First-principles data

At the PBE level, SnTiBa2O6 in P4/mmm, tetragonal shows a lattice constant a of 4.110 Å, a lattice constant c of 8.182 Å, a density of 6.456 g/cm³, a mean distance to the nearest neighbour of 2.190 Å, a shortest distance from O to its first shell of neighbours of 1.971 Å and a longest distance from O to its first shell of neighbours of 2.120 Å.

According to r2SCAN, an atomically thin sheet of SnGeS2Se2 has a lattice constant a of 3.635 Å, a lattice constant b of 6.308 Å, a mean distance to the nearest neighbour of 2.514 Å and a height between the outermost atoms of 2.986 Å.

According to PBE, ordered PbSe0.5Te0.5 in P4/mmm, tetragonal (under uniaxial strain of -0.75% in the [110] direction) has a lattice constant a of 4.516 Å, a lattice constant c of 6.412 Å, a density of 7.886 g/cm³, a mean distance to the nearest neighbour of 3.180 Å, a shortest distance from Se to its first shell of neighbours of 3.180 Å and a longest distance from Se to its first shell of neighbours of 3.206 Å.

According to PBE, SnGe4SiN8 in C2/m, monoclinic has a lattice constant a of 10.24 Å, a lattice constant b of 5.899 Å, a lattice constant c of 5.954 Å, a density of 6.193 g/cm³, a mean distance to the nearest neighbour of 1.949 Å and a β of the conventional cell of 125.0 °.

According to PBEsol, Ti2PbCaO6 in P4mm, tetragonal (under uniaxial strain of -2.4% in the [110] direction) has a lattice constant a of 3.798 Å, a lattice constant c of 8.437 Å, a density of 5.991 g/cm³, a mean distance to the nearest neighbour of 1.977 Å, a shortest distance from Pb to its first shell of neighbours of 2.529 Å and a longest distance from Pb to its first shell of neighbours of 2.758 Å.

As measured, AlN (F-43m) has a = 4.38 Å (zincblende, 298 K). As measured, AlN (2H, P63mc) has a density of 3.26 g/cm³. According to r2SCAN, AlN in F-43m has a lattice constant a of 4.377 Å, a density of 3.247 g/cm³, a mean distance to the nearest neighbour of 1.895 Å and a shortest distance from Al to another atom of 1.895 Å.

At the PBE level, Nb4CN3 in Pmm2, orthorhombic shows a lattice constant a of 3.014 Å, a lattice constant b of 11.02 Å, a lattice constant c of 5.213 Å, a density of 8.162 g/cm³, a mean distance to the nearest neighbour of 2.202 Å and a shortest distance from C to its first shell of neighbours of 2.189 Å.

At the r2SCAN level, ordered W0.25Mo0.75N in P6_3mc, hexagonal (under biaxial strain of -1% in the (0001) plane) shows a lattice constant a of 5.670 Å, a lattice constant c of 5.701 Å, a density of 11.04 g/cm³, a mean distance to the nearest neighbour of 2.137 Å, a shortest distance from Mo to its first shell of neighbours of 2.162 Å and a longest distance from Mo to its first shell of neighbours of 2.203 Å.

At the PBEsol level, KLaHfTiO6 in F-43m shows a lattice constant a of 7.967 Å, a density of 6.572 g/cm³ and a mean distance to the nearest neighbour of 2.127 Å.

At the r2SCAN level, Ba2PbSn3O9 in P4/mmm (at 5 GPa) shows a lattice constant a of 4.079 Å, a lattice constant c of 12.23 Å, a density of 8.014 g/cm³ and a mean distance to the nearest neighbour of 2.203 Å.

At the PBE+D3(BJ) level, AlBP2 in P-3m1, trigonal shows a lattice constant a of 3.247 Å, a lattice constant c of 12.47 Å, a density of 2.911 g/cm³ and a mean distance to the nearest neighbour of 2.109 Å.

According to PBE, Ti2LaCsO6 in P4/mmm, tetragonal has a lattice constant a of 4.028 Å, a lattice constant c of 7.926 Å, a density of 5.985 g/cm³ and a mean distance to the nearest neighbour of 2.152 Å.

At the PBEsol level, CoNi3 in Cmmm (+2% biaxial strain in the (001) plane) shows a lattice constant a of 4.991 Å, a lattice constant b of 7.099 Å, a lattice constant c of 2.411 Å, a density of 9.139 g/cm³, a mean distance to the nearest neighbour of 2.411 Å and a shortest distance from Co to its first shell of neighbours of 2.411 Å.

According to PBE, BiAu2SbS4 in Cc, monoclinic (under uniaxial strain of +1% in the [001] direction) has a lattice constant a of 18.76 Å, a lattice constant b of 4.211 Å, a lattice constant c of 14.39 Å, a density of 5.189 g/cm³, a mean distance to the nearest neighbour of 2.395 Å and a shortest distance from Bi to its first shell of neighbours of 2.540 Å.

In the lab, unstrained CuGaCr4S8 (cubic breathing pyrochlore (A-site ordered spinel), F-43m) shows a = 9.907 Å (35 K, powder XRD). At the PBE level, CuGaCr4S8 in F-43m (+2% uniaxial strain along [111]) shows a lattice constant a of 10.01 Å, a density of 3.965 g/cm³, a mean distance to the nearest neighbour of 2.341 Å, a shortest distance from Cr to its first shell of neighbours of 2.374 Å and a longest distance from Cr to its first shell of neighbours of 2.451 Å.

In experiments on unstrained SnO2 (rutile, P42/mnm), a = 4.74, c = 3.188 Å. In experiments on unstrained SnO2 (tetragonal, P42/mnm), the density is 6950 kg/m³ (293 K). According to PBE, cassiterite (tin(IV) oxide) (under biaxial strain of +1% in the (001) plane) has a lattice constant a of 4.880 Å, a lattice constant c of 3.221 Å, a density of 6.524 g/cm³, a mean distance to the nearest neighbour of 2.091 Å, a shortest distance from O to its first shell of neighbours of 2.091 Å and a longest distance from O to its first shell of neighbours of 2.117 Å.

According to LDA, ordered In0.75Ga0.25Te in I422, tetragonal (under biaxial strain of +1.5% in the (001) plane) has a lattice constant a of 8.208 Å, a lattice constant c of 6.880 Å, a density of 6.624 g/cm³, a mean distance to the nearest neighbour of 2.966 Å, a shortest distance from Te to its first shell of neighbours of 2.807 Å and a longest distance from Te to its first shell of neighbours of 2.807 Å.

When Cu2ZnSnS4 (I-42m) is measured, a = 5.427, c = 10.848 Å (kesterite, powder, X-ray diffraction) and the density is 4.54 g/cm³ (kesterite, powder, measured density, not X-ray, direct density measurement). At the PBE level, Cu2ZnSnS4 in I-42m shows a lattice constant a of 5.467 Å, a lattice constant c of 10.96 Å, a density of 4.455 g/cm³, a mean distance to the nearest neighbour of 2.343 Å, a shortest distance from Cu to its first shell of neighbours of 2.316 Å and a longest distance from Cu to its first shell of neighbours of 2.316 Å.

According to PBE, ZnMnMgN3 in Cc, monoclinic (FM state) has a lattice constant a of 9.705 Å, a lattice constant b of 5.621 Å, a lattice constant c of 5.181 Å, a density of 4.387 g/cm³, a mean distance to the nearest neighbour of 1.865 Å and a β of the conventional cell of 90.00 °.

Experiment gives Cu3AsS4 (Pmn21) a = 7.426, b = 6.452, c = 6.163 Å (diffraction, on the paper's own axes) and a density of 4.4 g/cm³ (enargite, specific gravity). At the PBE level, Cu3AsS4 in Pmn2_1, orthorhombic shows a lattice constant a of 7.483 Å, a lattice constant b of 6.496 Å, a lattice constant c of 6.202 Å, a density of 4.338 g/cm³, a mean distance to the nearest neighbour of 2.292 Å and a shortest distance from Cu to its first shell of neighbours of 2.292 Å.

At the PBE level, Ti2ZrSr3O9 in P4/mmm, tetragonal (under biaxial strain of +2.4% in the (001) plane) shows a lattice constant a of 4.133 Å, a lattice constant c of 11.87 Å, a density of 4.865 g/cm³, a mean distance to the nearest neighbour of 2.161 Å, a shortest distance from O to its first shell of neighbours of 1.903 Å and a longest distance from O to its first shell of neighbours of 2.102 Å.

Measurements on SiC (phase not stated) find a density of 3.22 g/cm³ (298 K). At the rev-vdW-DF2 level, carborundum in P3m1, trigonal shows a lattice constant a of 2.743 Å, a lattice constant c of 10.14 Å, a density of 3.022 g/cm³, a mean distance to the nearest neighbour of 1.809 Å and a shortest distance from Si to another atom of 1.805 Å.

According to PBE+D3(BJ), SnZrTe4 in P2/m, monoclinic has a lattice constant a of 6.346 Å, a lattice constant b of 3.921 Å, a lattice constant c of 7.350 Å, a density of 6.540 g/cm³, a mean distance to the nearest neighbour of 2.904 Å and a β of the conventional cell of 90.65 °.

According to PBEsol, ordered W0.5Mo0.5Si2 in P2, monoclinic (under biaxial strain of -1.6% in the (010) plane) has a lattice constant a of 6.482 Å, a lattice constant b of 4.616 Å, a lattice constant c of 7.800 Å, a density of 8.370 g/cm³, a mean distance to the nearest neighbour of 2.520 Å and a shortest distance from Si to its first shell of neighbours of 2.511 Å.